AuAgO8Br2 in R3m, rhombohedral by PBE+D3(BJ) → V/N 26 Å3/atom
Nb4C3Si in P63/mmc by DFT (PBEsol) → V/N 12 Å3/atom
Mg2MnFe2O5 in P1 by PBE+U → V/N 10 Å3/atom
HfWO5 in I4mm, tetragonal, under an applied pressure of 8 GPa by MACE-MPA-0 (machine-learned potential) → V/N 18 Å3/atom
LaAlRu in Imma, orthorhombic, (001) biaxial strain, ε = +1.5% by PET-MAD-S 1.6 (machine-learned potential) → V/N 21 Å3/atom
LaPt3B in P6/mmm, hexagonal, (0001) biaxial strain, ε = +0.8% by DFT (PBE) → V/N 17 Å3/atom
CaCl2 in Fm-3m, cubic by DFT (PBEsol) → V/N 24 Å3/atom; vs experiment: CaCl2 (Pnnm): volume 28.09 Å³/atom (diffraction)
MgTiInC in P-6m2, hexagonal by SevenNet-l3i5 (machine-learned potential) → V/N 17 Å3/atom